{"formula": "GeSb2STe3", "sg": "R3m", "xc": "rev-vdW-DF2", "volume [Å³/atom]": 29.2}
{"formula": "TiC2O6", "sg": "C222", "xc": "DFT-PBE", "volume [Å³/atom]": 11.6}
{"formula": "C49 titanium disilicide", "sg": "Cmcm, no. 63", "xc": "DFT (LDA)", "volume [Å³/atom]": 13.6, "experiment": "TiSi2 (Fddd): volume = 14.14 Å³/atom (diffraction)"}
{"formula": "orthorhombic BiTaTe₄", "sg": "Pmn2₁, no. 31", "xc": "PET-MAD-S 1.6 (machine-learned potential)", "volume [Å³/atom]": 34.1}